Computed values

Formula; Symmetry; System; Theory; Remark; Result; experiment
SrSc₃Te₆(131) surface; C2/m; -; PBEsol; -; WF 5.24 eV; -
MnPdTe; Pnma; -; r2SCAN; -; K0 76 GPa; -
Li₃MgHf₈Zr₄N₁₆; Fmm2; -; r2SCAN; -; "transparency bandwidth above the lowest plasmon energy 0.86 eV; width of the energy window where the principal components of Re ε differ in sign 0.39 eV; CIE 1976 a,b chroma 25; perceptual lightness L* 48; a* (+ red, − green) 25; CIELAB b* -2"; -
CsPrMgCd₂S₅; P3m1; -; r2SCAN; -; "volumetric mass density 4.15 g/cm^3; ΔE vs. competing phases 39 meV atom⁻¹"; -
IrV₂O₆; P2₁/c; -; r2SCAN; -; "volumetric mass density 7.12 g/cm^3; ΔE vs. competing phases 19 meV atom⁻¹; cohesion energy 5.79 eV per atom; total DOS at the Fermi energy 0.05 per eV per atom"; -
ZnAlSbTe; R3m; -; r2SCAN's bands fitted to HSE06's (with spin-orbit coupling); -; HSE06+SOC band gap of the bands used 1.81 eV; -
NaCuO; I4/mmm; temperature: 300, mass of: Na, mass: 39.1; Boltzmann equation in r2SCAN+U, with Na's mass set to 39.1; -; "κC/(κP + κC) at T = 300 K (phonon BTE, r2SCAN+U, mass substitution on one element) 5.00 %; 4ph share of the total scattering rate of heat-carrying phonons at 300 K (r2SCAN+U phonon BTE, mass substitution on one element) 10.0 %; κ-weighted median phonon MFP at 300 K with mass substitution on one element (Boltzmann transport, r2SCAN with Hubbard U) 20.7 nm; lattice thermal conductivity along the a axis at 300 K from the Boltzmann transport equation using r²SCAN+U, with the mass of one element altered 4.67 W/(m·K); r2SCAN+U phonon thermal conductivity in the b direction at 300 K from the Boltzmann transport equation with one element's atomic mass changed 4.67 W/(m·K); lattice thermal conductivity along the c axis at 300 K (BTE, r2SCAN+U, one element's mass altered) 4.27 W/(m·K)"; -
LiNiGaAl; F-43m; -; r2SCAN; -; K0 113 GPa; -
AuHgCd₂; I4/mmm; -; G0W0@r2SCAN; -; "G0W0 quasiparticle lifetime of electrons 2 eV above the Fermi level 16.7 fs; G0W0 electron inelastic mean free path at 2 eV 22.9 nm; G0W0 electron inelastic mean free path at 5 eV 5.0 nm; hot-hole lifetime at 2 eV (G0W0) 10.9 fs; inelastic scattering length of holes at 2 eV in the G0W0 approximation 14.1 nm"; -
V3ON; R-3; (11-23) surface; r2SCAN; -; γ_surf 1.64 J m⁻²; -
pyrite-type MgTe₂(302) surface; -; -; r2SCAN; -; γ_surf 0.42 J m⁻²; -
Mg₄B₆O₁₃; I-43m; -; r2SCAN, Reuss's bound at 300 K; -; Reuss bulk modulus KR at 300 K (r2SCAN) 176.2 GPa; -
GaSn₂VO₆; R3; -; r2SCAN; -; "shear elastic modulus 61 GPa; E 161 GPa"; -
Pt₅Al₂O₄; R-3m; -; r2SCAN; -; formation energy per atom -1.56 eV per atom; -
Cs₄Pr₂Se₃S₄; P2; -; r2SCAN; 4f moments left out; net magnetization 0.00 μB per atom; -
LiCu₂Sn; Pmmn; -; r2SCAN; -; "volumetric mass density 7.23 g/cm^3; ΔE vs. competing phases 54 meV atom⁻¹; cohesion energy 3.30 eV per atom; total DOS at the Fermi energy 0.26 per eV per atom"; -
TaNbN₂; P-6m2; -; r2SCAN; -; "transport spin polarization (negative if minority spins dominate) 0.00 %; min. plasma freq. over all directions 0.89 eV; maximum plasma frequency over all directions 1.18 eV; resistivity–MFP product 170.7 10⁻¹⁶ Ω m²; ρ0λ along the optimal transport axis 146.4 10⁻¹⁶ Ω m²; worst-axis ρλ product 255.5 10⁻¹⁶ Ω m²"; -
Be₂(BO₃)(OH)·H₂O; P1; -; r2SCAN; -; formation energy per atom -2.13 eV per atom; -
BiTaNb₂S₆; P6₃22; temperature: 300, mass of: Nb, mass: 180.9; Boltzmann equation in r2SCAN, with Nb's mass set to 180.9; -; "coherence fraction κC/(κP + κC) at 300 K from r2SCAN BTE calculations with one element's mass modified 2.01 %; four-phonon contribution to the total scattering rate of heat-carrying phonons at 300 K with one element's mass modified (BTE, r2SCAN) 6.2 %; phonon MFP at 50% κL accumulation at 300 K from the r2SCAN BTE with the atomic mass of one element modified 58.1 nm; κL along a at 300 K (BTE, r2SCAN, one element's mass modified) 9.90 W/(m·K); r2SCAN lattice thermal conductivity κ_lat in the b direction at 300 K from the Boltzmann transport equation with one element's mass altered 9.90 W/(m·K); lattice thermal conductivity along the c axis at 300 K (BTE, r2SCAN, one element's mass modified) 2.90 W/(m·K)"; -
CaGe₃Se₄; R3m; -; B3LYP, of the electrons alone, at long wavelengths; -; "Δn 0.313; refraction index 3.241"; -
ScAsSe₂S; P2₁/m; -; HSE06; -; calculated minimum direct energy gap 1.71 eV; -
CF4; I-43m; -; rev-vdW-DF2; -; mean atomic volume 14.9 A^3/atom; CF4 (C2/c): volume 13.28 Å³/atom (diffraction)
Sn2TeSe; Pmc21; temperature: 600, bands: hse06, carriers: electrons, doping: 19; strained cells' levels (r2SCAN, without spin-orbit coupling); -; conduction-band deformation potential 4.1 eV; -
YCu₄Zn; P-6m2; -; r2SCAN; -; calculated band-gap energy 0.00 eV; -